First-principles data

According to GGA-PBEsol, MgZn4O5 in C2/m (-0.5% biaxial strain in the (001) plane) has a total energy per atom referenced to zero strain of 0.433 meV/atom and an average in-plane normal stress (+ tensile, − compressive) of -1.422 GPa.

At the RPBE level, a sheet of GaS (+1.2% biaxial strain in its plane) shows a total energy per atom referenced to zero strain of 1.996 meV/atom and an avg. in-plane σ_2D (tension > 0) of 1.038 N/m.

According to GGA-PBE, a sheet of GaInSe2 has a hole eff. mass (directional harmonic avg.) of 3.278 m0.

According to SevenNet-0 (machine-learned potential), Cd2Zn2Se3Te in P3m1, No. 156 has a G_VRH of 14.19 GPa, an E_VRH of 38.52 GPa, an elastic constant C11 of 63.89 GPa, an elastic constant C12 of 37.10 GPa, an elastic constant C13 of 31.26 GPa and an elastic constant C33 of 78.22 GPa.

According to GGA-PBEsol, Ge3Sc2Se3Te3 in C2/m, No. 12 has a theoretical energy band gap of 0.2 eV.

According to vdW-DF-C09, SrPbCl4 in P4/nmm (remark: without LO-TO splitting) has a highest phonon wavenumber at q = 0 (without LO–TO splitting) of 248 1/cm.

At the MACE-MPA-0 (machine-learned potential) level, GaScAs2O8 in P-4, No. 81 shows a formation enthalpy of -2.0 eV atom⁻¹.

At the PBE+D3(BJ) level, Au2Li in P-3m1, No. 164 shows a theoretical energy band gap of 0.0 eV.

According to GGA-PBE, WTaC2 in R-3m, No. 166 has a D(E) averaged from about 0.2 eV below to about 0.2 eV above E_F of 0.366 states/eV per atom and a mean carrier speed at the Fermi energy of 7.592 10⁵ m/s.

According to MACE-MPA-0 (machine-learned potential), Ga3Al2As3Bi2 in R3m has a G_VRH of 19.79 GPa, an E_VRH of 52.08 GPa, an elastic constant C11 of 73.84 GPa, an elastic constant C12 of 31.71 GPa, an elastic constant C13 of 30.31 GPa and an elastic constant C33 of 93.28 GPa.

Experimentally, Pt3Fe (disordered, Fm-3m) has a saturation moment per atom of 1 μB (disordered by plastic deformation, 24.9 at.% Fe). At the WC level, L12 Pt3Fe in Pm-3m (remark: not the ground state) shows a magnetization M of 1.1 μB per atom.

At the GGA-PBE level, MoNbHf2C4 in R3m, No. 160 shows an average volume per atom of 12 Å3/atom.

In the lab, NbN (Fm-3m) shows a volume of 10.47 Å³/atom (diffraction). At the PW91 level, delta-NbN shows an average volume per atom of 11 Å3/atom.

According to GFN1-xTB (tight binding), AlB3N4 in Imm2, No. 44 (at 4 GPa) has an average volume per atom of 10 Å3/atom.

At the GGA-PBEsol level, Ti4ZrN5 in I4/m, No. 87 (-4.5% uniaxial strain along [100]) shows an average volume per atom of 10 Å3/atom.

According to PET-OMat-S (machine-learned potential), MoRuPt4Si6 in Pm has a G_VRH of 73.94 GPa and an E_VRH of 195.7 GPa.